| compound | symmetry | system | experimental value | functional | remark | result |
|---|---|---|---|---|---|---|
| chalcopyrite ZnSnP2 | I-42d | - | formation enthalpy -86.6 kJ/mol | r2SCAN+rVV10 | - | formation energy -0.27 eV per atom |
| CaNi2Si2 (103) | I4/mmm, No. 139 | non-spin-polarized | - | r²SCAN | - | surface energy γ 1.28 J/m2 |
| LaNdAcMnPO3Te | P4/nmm | - | - | HSE06 | 4f levels left out | computed VBM–CBM gap 1.94 eV |
| Ni5Fe6SiO16 | P2/m, No. 10 | - | - | r²SCAN | - | B0 204 GPa |
| BaBe(CO3)2 | I-42d, No. 122 | - | - | HSE06 | - | elastic modulus E at the HSE06 level 76 GPa; modulus of rigidity (G) 30 GPa; elastic bulk modulus 59 GPa; minimum single-crystal shear modulus G_min 13.7 GPa; ratio of minimum linear compressibility to volume compressibility 6.1 % |
| hollandite RbCr4O8 | - | - | - | r2SCAN+U | - | net spin moment 0.69 Bohr magnetons per atom |
| CoNbTe2 | P21/c | - | - | r²SCAN | - | largest atom-resolved magnetic moment 1.29 μ_B; μ_0M_s 0.00 T; Fermi-level spin polarization magnitude 0.00 %; magnetic energy difference ΔE = E_other − EFM (lowest-energy other order) -6 meV per magnetic atom |
| ordered Hf0.5Zr0.5Pt3 | R-3m, No. 166 | - | - | r²SCAN | - | volume 16.2 Å3/atom |
| Si2O3Se (011) | Ima2, No. 46 | - | - | r²SCAN | may be polar | surface energy γ 1.77 J/m2 |
| Mo5Si2 | Pmm2, No. 25 | - | - | r²SCAN | - | formation energy -0.31 eV per atom |
| LiLuO2 | I41/amd | - | - | r²SCAN | - | computed VBM–CBM gap 4.65 eV |
| TaW7Si16 | I4/mmm, No. 139 | - | - | r²SCAN | - | mass per unit volume 9.80 g/cc; formation energy ΔEcp relative to the most competing phases 12 meV/atom; atomization energy per atom 6.09 eV per atom; density of states at the Fermi level 0.19 per eV per atom |
| Sc2IrO6 | P42/mnm, No. 136 | - | - | r²SCAN | - | volume 11.7 Å3/atom |
| Sr2CrOsO6 | R-3, No. 148 | - | ordered moment 2.03 μB (for Cr, give or take 0.3, at 2 K, by neutron diffraction, on a powder), saturation moment per atom 0.022 μB (polycrystal, 4.5 K, vibrating-sample magnetometry up to 35 T) | r²SCAN | - | largest atom-resolved magnetic moment 2.21 μ_B; μ_0M_s 0.00 T; magnetic energy difference ΔE = E_other − EFM (lowest-energy other order) -270 meV per magnetic atom |
| copper cobaltite | I41/amd, No. 141 | - | - | HSE06 | - | net spin moment 0.00 Bohr magnetons per atom |
| Zr2W2Mn3 | P6/mmm, No. 191 | - | - | r²SCAN | - | formation energy -0.02 eV per atom |
| NbTcO4 (100) | I41md, No. 109 | - | - | r²SCAN | - | surface energy γ 1.25 J/m2 |
| Hf2Ni5N | Cmcm, No. 63 | - | - | r²SCAN | the magnetic order is undecided | net spin moment 0.11 Bohr magnetons per atom |
| Ag4TeO5 | I4/m, No. 87 | - | - | r²SCAN | - | computed VBM–CBM gap 0.12 eV |
| Cs2MnH9 | P63/mmc, No. 194 | - | - | r²SCAN | - | computed VBM–CBM gap 3.98 eV |
| AuZn2Bi | P21/m, No. 11 | - | - | r2SCAN+rVV10 | - | mass per unit volume 10.91 g/cc; formation energy ΔEcp relative to the most competing phases 29 meV/atom; atomization energy per atom 2.55 eV per atom; density of states at the Fermi level 0.27 per eV per atom |
| ZnNiO2 | Fd-3m, No. 227 | - | - | r2SCAN+U | - | net spin moment 0.00 Bohr magnetons per atom |
| ZnFe2GeN4 | I-42m, No. 121 | - | - | r²SCAN | - | net spin moment 0.00 Bohr magnetons per atom |
| Mn3Co8Si5 | Pm-3m, No. 221 | - | - | r²SCAN | - | modulus of rigidity (G) 128 GPa; tensile modulus 326 GPa |
| Cu2MoO3 | P3, No. 143 | - | - | r²SCAN | - | volume 13.3 Å3/atom |
| MnSnVO6 | P21/c, No. 14 | - | - | r2SCAN+U+rVV10 | - | formation energy -2.08 eV per atom |
| Ta2TcC2 | P4/nmm, No. 129 | - | - | r²SCAN | - | mass per unit volume 13.54 g/cc; formation energy ΔEcp relative to the most competing phases -40 meV/atom; atomization energy per atom 8.07 eV per atom; density of states at the Fermi level 0.35 per eV per atom |
| Li2BeO2 | P2, No. 3 | - | - | r²SCAN | - | mass per unit volume 2.31 g/cc; atomization energy per atom 4.85 eV per atom |
| Ca10(PO4)6S | P-3, No. 147 | - | - | r²SCAN | - | B0 90 GPa |
| Ti2TcO6 | P-31m, No. 162 | - | - | r²SCAN | - | mass per unit volume 5.15 g/cc; formation energy ΔEcp relative to the most competing phases 69 meV/atom; atomization energy per atom 6.33 eV per atom |
| PrH3 | Pmmn | - | - | r²SCAN | - | formation energy -0.62 eV per atom |
| nickel(II) sulfide | Fm-3m, No. 225 | - | NiS (phase not stated): cohesive energy 797 kJ/mol, or 4.13 eV per atom (heats of formation); NiS (rhombohedral, R3m): density 5.374 g/cm³ (calculated from X-ray cell) | r²SCAN | - | mass per unit volume 5.37 g/cc; formation energy ΔEcp relative to the most competing phases 37 meV/atom; atomization energy per atom 4.25 eV per atom |